CeRh2 (Fd-3m): calculated and measured properties

### Bulk modulus
| source | value | notes |
|---|---|---|
| r²SCAN | 146 GPa | calculated |
| lab | 70 GPa | approximate value |

### Band gap
| source | value | notes |
|---|---|---|
| r²SCAN | 0.00 eV | calculated |
| PBE | 0.00 eV | calculated |
| lab | 0 eV | a metal, no gap |